{"compound": "magnesium tin nitride", "space_group": "No. 160", "method": "HSEsol", "calculated minimum direct band gap [eV]": 0.643, "lab value": "MgSnN2 (alloy, Fm-3m): band gap 2.3 eV"}